Computed values

α-mercury / DFT (r2SCAN) / volume 26.9 A^3/atom [experiment: volume 23.35 Å³/atom (diffraction)]
Ti₃ZrNb₂N₆ (P3m1) / DFT (PBE) / volume 10.4 A^3/atom
LiBeAs (P4/nmm) / DFT (r2SCAN) / volume 14.6 A^3/atom [experiment: volume 14.57 Å³/atom (diffraction)]
Al₂AsSb (P3m1), +1% uniaxial deformation along [11̄00] / PBE+D3 / volume 26.9 A^3/atom